Calculations on CdPbAsSb (space group I212121) with PET-OMat-S (machine-learned potential) yield a volume per atom of 34.5 Å³/atom. Calculations on NiAs-type AlP (space group P63/mmc) ((11-20)-plane biaxial strain: -2.25%) with r2SCAN yield a volume per atom of 15.5 Å³/atom. With HSE06, we obtain for HfRhP (space group Pnma) ((001)-plane biaxial strain: +3%) a volume per atom of 15.4 Å³/atom. Calculations on NaLi2MoO4 (space group P-42c) with r2SCAN yield a volume per atom of 12.4 Å³/atom. With vdW-DF3-opt1, we obtain for Li3MgRh4Zn4 (space group Cm) a volume per atom of 13.3 Å³/atom. Calculations on PbGe3C2 (space group P3m1) ((11-20)-plane biaxial strain: -1.5%) with MS0 yield a volume per atom of 17.3 Å³/atom. Calculations on Au2Ag6Bi (space group Immm) (at p = 6 GPa) with r2SCAN yield a volume per atom of 17.8 Å³/atom. With PBEsol, we obtain for Ge5C7 (space group Cm) ((001)-plane biaxial strain: -2.4%) (remark: doubtful: the cell isn't fully relaxed) a volume per atom of 10.9 Å³/atom. With MACE-MPA-0 (machine-learned potential), we obtain for W2Co3Ni3 (space group R32) (+2.25% biaxial strain in the (0001) plane) a volume per atom of 12.3 Å³/atom. With SevenNet-0 (machine-learned potential), we obtain for CdO (space group P3m1) a volume per atom of 17.0 Å³/atom. In experiments on CdO (Fm-3m), the volume is 12.94 Å³/atom (diffraction). With HSE06, we obtain for CsHg2TlTe4 (space group I222) a volume per atom of 43.4 Å³/atom. Calculations on Rh3Pb2S2 (space group R-3m) ((0001)-plane biaxial strain: +1.6%) with r2SCAN yield a volume per atom of 19.4 Å³/atom.